DFT results

Task: estimate the DFT (r2SCAN) result for Rb2CaCdF6 (P4/mbm).
Answer: net magnetization 0.00 μB per atom

Q: What does r²SCAN+rVV10 give for Na2InGaGe4N8 (P1)?
A: The net magnetization is 0.00 μB per atom.

Q: What does DFT (r2SCAN) give for Ti5Ta2Re3Ni2Cu6 (P4/mmm)?
A: The formation energy per atom is -0.33 eV atom⁻¹.

Q: What does hybrid DFT (HSE06) give for Na4B2O5 (C2/c)?
A: The calculated direct gap Eg^dir is 5.07 eV, the density is 2.25 g/cm³ and the energy relative to competing phases is 81 meV/atom.

Q: What does DFT (r2SCAN) give for NaPaO3 (Pnma)?
A: The density is 6.92 g/cm³, the energy relative to competing phases is 9 meV/atom and the atomisation energy per atom is 6.50 eV atom⁻¹.

Task: estimate the DFT (r2SCAN) result for a (113)-oriented Sc2Ti5Al13 surface (P4/mmm).
Answer: surface formation energy 1.45 J/m2

Task: estimate the DFT (r2SCAN) result for a (001)-oriented Sr4Zn2O surface (P4/nmm) (remark: on the SrO side of (001), N next to Sr, H to O and Sr).
Answer: r2SCAN activation energy for dissociation of adsorbed NH3 0.22 eV and transition-state energy ETS for dissociative adsorption of NH3 (r²SCAN) -0.4 eV

Q: What does DFT (r2SCAN) give for the (101) surface of Lu3Mg2GaGe2O12 (I41/acd) (remark: may be polar)?
A: The surface formation energy is 1.72 J/m2.

Task: estimate the DFT (r2SCAN) result for Ti3O (P6_3/mmc).
Answer: atomic volume 13.4 Å^3/atom
As measured, Ti3O (P-31c) has a volume of 13.72 Å³/atom (diffraction).

Task: estimate the r²SCAN+U result for La2CeNiO6 (P4/mmm).
Answer: density 6.71 g/cm³ and energy relative to competing phases 78 meV/atom

Task: estimate the DFT (r2SCAN) result for Al8CO4N4 (P3).
Answer: atomic volume 11.2 Å^3/atom

Q: What does DFT (r2SCAN) give for ThNiRhGa2 (P4/nmm)?
A: The net magnetization is 0.00 μB per atom.